Simulation summary

Calculations on substitutional Bi on the Sn site in rhombohedral K2Sn2O3 (#166) (1 in 8) with DFT (PBE) yield a largest spin moment on one atom of 0.171 μB.
Calculations on rutile MnF2 with MS2 yield a largest spin moment on one atom of 4.590 μB. Measurements on it find an ordered moment of 4.98 μB (rutile, for Mn, extrapolated to 0 K).
Calculations on orthorhombic CrI2 with PBE+D3(BJ) yield a largest spin moment on one atom of 3.441 μB. Experiment gives it an ordered moment of 2.95 μB (for Cr, 8 K, time-of-flight neutron powder diffraction).
With LAK, we obtain for a sheet of MnSb2F12 (P-1) (1 layer) a largest spin moment on one atom of 4.624 μB.
With HSEsol, we obtain for substitutional Br on the Se site in a sheet of SnSe2 (7.14% Br) a largest spin moment on one atom of 0.074 μB.
Calculations on the neutral Pa self-interstitial in Na3PaF8 (#139) (24-atom cell) with DFT (PBEsol) (remark: doubtful) yield a largest spin moment on one atom of 0.964 μB.
Calculations on MoPO5 (P4/n) with r2SCAN meta-GGA yield a largest spin moment on one atom of 0.868 μB.
Calculations on the (100) surface plane of orthorhombic perovskite CaMnO3 (5.3 Å film) with DFT-LDA (remark: not the ground state) yield a largest spin moment on one atom of 2.535 μB.